1. monoclinic Ga2S3 (Cc), electrons: HSE06 + spin-orbit coupling highest power factor over relaxation time (with a coefficient of at least 100 microvolt per K, 300 K) 2.1 ×10¹⁰ W/(m K² s), highest power factor over relaxation time (with a coefficient of at least 100 microvolt per K, 600 K) 5.9 ×10¹⁰ W/(m K² s)
2. rhombohedral AlBiO3, n-type conduction: r2SCAN + spin-orbit coupling Seebeck coefficient at 600 K (doping 1e+18 per cm³) -586 μV/K, Seebeck coefficient at 600 K (doping 1e+19 per cm³) -388 μV/K, Seebeck coefficient at 600 K (doping 1e+20 per cm³) -199 μV/K, Seebeck coefficient at 600 K (doping 1e+21 per cm³) -63 μV/K
3. YMn8Fe4 (Cm): r2SCAN meta-GGA rms displacement at 298 K (Fe, a) 0.073 Å, rms displacement at 298 K (Fe, b) 0.068 Å, rms displacement at 298 K (Fe, c) 0.074 Å
4. wurtz-stannite CdGeLi2O4: r2SCAN meta-GGA volume 11.6 Å³/atom [expt.: volume 11.65 Å³/atom (diffraction)]
5. sodium germanate (Cmc21): r2SCAN meta-GGA energy above hull 0.0 meV/atom, cohesive energy 4.37 eV/atom, density 3.36 g/cm³ [expt.: density 3.31 g/cm³ (295 K)]
6. Ba3MgO9Ru2 (P-3m1), temp. 300 K: r2SCAN meta-GGA cubic forces at classical thermal displacements percent of harmonic 15, four phonon percent of heat carrying phonons scattering 4, tunnelling percent of conductivity 5
7. Ba2FeO6Sc (Fm-3m): r2SCAN+U nearest neighbours (Fe–O) 1.89 Å, nearest neighbours (Sc–O) 2.11 Å, nearest neighbours (Ba–O) 2.83 Å
8. Ag2HgGeTe2Se2 (Fmm2), electrons: r2SCAN + spin-orbit coupling (remark: The undoped crystal's own electrons and holes change the coefficient by 10 μV/K or more up to 10¹⁹ per cm³ at 300 K, up to 10¹⁹ at 600 K and up to 10²⁰ at 900 K, and the second set's often at heavier doping and lower temperature too. Those values hang on the overlap, and on giving electrons and holes the same relaxation time. r2SCAN can close a real gap. HSE06 gives these bands a gap of 0.20 eV) Seebeck coefficient at 900 K (doping 1e+18 per cm³) -50 μV/K, Seebeck coefficient at 900 K (doping 1e+19 per cm³) -65 μV/K, Seebeck coefficient at 900 K (doping 1e+20 per cm³) -118 μV/K